Computed values

According to DFT-LDA, MgB2O4 [C2/c, #15] has a static dielectric constant of 8.

At the r2SCAN+rVV10 level, Ti4CoSb2 [I4/mcm, #140] shows a formation energy of -0.5 eV/atom.

At the DFT (PBEsol) level, the (311) face of KSmB12 [Fm-3m, #225] shows a surface energy of 2.5 J/m2.

At the r2SCAN+U with independent particles and r2SCAN+U's gap, at long wavelengths level, Sr4Ni3O9 [P321, #150] shows a long-wave birefringence by independent particles of 0.195 and a long-wave refractive index by independent particles of 2.42.

According to B3LYP, LiCuZrTe3 [C2/m, #12] (remark: with spin-orbit coupling) has an energy above competing phases of 33 meV/atom.

According to PBEsol, with HSE06's band energies, chalcopyrite BeSnAs2 [I-42d, #122] has an acoustic phonons' share of the holes' resistance, to the nearest 5% of 5 %, a momentum relaxation time of holes of 140 fs, a hole mobility along c, where the crystal is tetragonal, trigonal or hexagonal of 530 cm²/(V s), a hole mobility from full matrix elements, along the best axis of 810 cm²/(V s), a size of the Seebeck coefficient with 10¹⁸ holes per cm³, by that model of 320 μV/K and a holes' density-of-states mass on HSE06's bands of 0.30 mₑ.

At the r2SCANh level, trigonal LiNbO3 shows an electronic permittivity of 4.63, a lowest optical vibration at Γ of 159 cm⁻¹ and a highest vibration at Γ, with the longitudinal shift of 907 cm⁻¹. In experiments on LiNbO3 (R3c), the electronic permittivity is 4.5 (single crystal, at 1060 nm, square of refractive index at 1.06 um).

At the r2SCAN+D4 level, Sb2Te2S [R-3m] shows a lattice thermal conductivity along a at 300 K by the Boltzmann equation in r2SCAN of 1.87 W/(m K), a lattice thermal conductivity along b at 300 K by the Boltzmann equation in r2SCAN of 1.87 W/(m K), a lattice thermal conductivity along c at 300 K by the Boltzmann equation in r2SCAN of 0.53 W/(m K), a share of the heat-carrying phonons' scattering that is by four-phonon collisions at 300 K by the Boltzmann equation in r2SCAN of 14.9 %, a free path beyond which half of the heat is carried at 300 K by the Boltzmann equation in r2SCAN of 19.7 nm and a mean lattice thermal conductivity with one isotope of each element at 300 K by the Boltzmann equation in r2SCAN of 1.43 W/(m K).

At the r2SCAN meta-GGA level, the (01-15) surface of Ti5Al2CN2 [R-3m] shows a surface energy of 2.0 J/m2.

According to r2SCAN meta-GGA, Be2GeSiP4 [I-4] has a magnetic moment of 0.0 μB/atom.

At the r2SCAN meta-GGA level, BaY2NiO5 [Immm, #71] shows a theoretical least direct gap of 2.20 eV. In experiments on it, the band gap is 2.3 eV (photoemission and inverse photoemission).

According to r2SCAN meta-GGA, Heusler Co2TiAl has a formation energy of -0.6 eV/atom. Measurements on it find a formation enthalpy of -220 kJ/mol (powder, 298 K, high-temperature direct synthesis calorimetry).

At the r2SCAN meta-GGA level, the (010) face of Li4Ca3Ge2N6 [C2/m, #12] shows a surface energy of 1.0 J/m2.

According to r2SCAN+rVV10, Hg2Cd2ZnTe5 [I-4m2, #119] has a density of 6.63 g/cm³, an energy above competing phases of 11 meV/atom and a cohesive energy of 2.20 eV/atom.

According to optB86b-vdW, alpha-Sb2Te3 has a density of 6.38 g/cm³, an energy above competing phases of -31 meV/atom and a states at Fermi level of 0.00 per eV per atom. Measurements on it find a density of 6.57 g/cm³.

At the r2SCAN meta-GGA level, BaCrF7 [P2_1/c, #14] (remark: the magnetic order is undecided) shows a largest atomic moment of 0.84 μB, a magnetisation of 0.08 T and a lead of parallel spins over the best other order of 0.0 meV per magnetic atom.

At the BSE on r2SCAN level, Ag2AlBS4 [I-4] shows a linear dichroism of the S K edge of 0.08 Mb and a depth of the S K edge's first peak under the conduction band by the Bethe-Salpeter equation of -0.5 eV.

According to r2SCAN meta-GGA, Th3WN6 [Cmc21] has a lattice thermal conductivity in its best direction at 300 K by the Boltzmann equation in r2SCAN of 6.56 W/(m K).

At the r2SCAN meta-GGA level, Ti4GeN3 [P63/mmc] shows a plasma energy in r2SCAN of 4.34 eV, a resistivity at 300 K of a square wire 8 nm wide in r2SCAN of 42.0 μΩ cm, a phonon-limited resistivity at 77 K by Ziman's formula of 2.68 μΩ cm, a Drude lifetime of the electrons at 300 K in r2SCAN of 8.0 fs, a rise of the phonon-limited resistivity with temperature at 300 K in r2SCAN of 0.437 % per K and a ratio of the highest to the lowest resistivity by direction in r2SCAN of 1.26.

According to PBE0, Ca3Al2O6 [I4/mmm, #139] has a magnetic moment of 0.0 μB/atom.

At the HSE06, with r2SCAN's spin-orbit correction level, HgBeS2 [I-42d, #122] shows a theoretical band gap in the photodiode of 2.52 eV.

At the r2SCAN meta-GGA level, HfSb [P63/mmc] shows a density of 10.28 g/cm³, an energy above competing phases of 77 meV/atom, a cohesive energy of 5.00 eV/atom and a states at Fermi level of 0.36 per eV per atom.

At the r2SCAN meta-GGA level, Sc5Hf3N8 [R-3m, #166] shows a plasma energy in r2SCAN of 6.05 eV, a resistivity at 300 K of a square wire 8 nm wide in r2SCAN of 26.8 μΩ cm, a phonon-limited resistivity at 77 K by Ziman's formula in r2SCAN of 0.54 μΩ cm, a Drude lifetime of the electrons at 300 K in r2SCAN of 13.2 fs, a rise of the phonon-limited resistivity with temperature at 300 K in r2SCAN of 0.502 % per K and a ratio of the highest to the lowest resistivity by direction in r2SCAN of 1.01.

According to strained cells' stresses (r2SCAN+rVV10), CdZnSeS [R3m, #160] has a longitudinal modulus, as AMSET was given it of 91 GPa.

At the r2SCAN meta-GGA level, AgCd2InS4 [I-42m] shows a volume of 25 Å³/atom.

At the HSE06 hybrid DFT level, Ba2HfO4 [I4/mmm, #139] shows a lattice thermal conductivity in its best direction at 300 K by the Boltzmann equation in HSE06 of 4.20 W/(m K).

According to phonons at Γ and the response to a field (r2SCAN+rVV10), NbI2Br2 [Immm, #71] has a static permittivity, as AMSET was given it of 8.7 and a polar phonon's effective energy of 20 meV.

According to r2SCAN's bands fitted to HSE06's (with spin-orbit coupling), BiSb3Te6 [R3m, #160] (temperature: 900, bands: hse06, doping: 19) has a band gap of the bands used, in HSE06 with spin-orbit coupling, negative for an overlap of 0.12 eV.

At the r2SCAN meta-GGA level, GdGaO3 [Pnma, #62] (remark: without scattering by spins) shows a lattice thermal conductivity along a at 300 K by the Boltzmann equation in r2SCAN of 6.00 W/(m K), a lattice thermal conductivity along b at 300 K by the Boltzmann equation in r2SCAN of 7.27 W/(m K), a lattice thermal conductivity along c at 300 K by the Boltzmann equation in r2SCAN of 7.22 W/(m K), a mean lattice thermal conductivity with one isotope of each element at 300 K by the Boltzmann equation in r2SCAN of 6.90 W/(m K) and a lattice thermal conductivity in its best direction at 300 K by the Boltzmann equation in r2SCAN of 7.27 W/(m K).

At the r2SCAN meta-GGA level, TlCaZrF7 [Cmcm, #63] shows a magnetic moment of 0.0 μB/atom.

At the r2SCAN, from the Fermi surface level, Sr3Rh2O7 [I4/mmm] shows a mean plasma frequency of 2.99 eV.

According to r2SCAN+rVV10, MgZnSi2P4 [I-4, #82] has a bulk modulus of 88 GPa.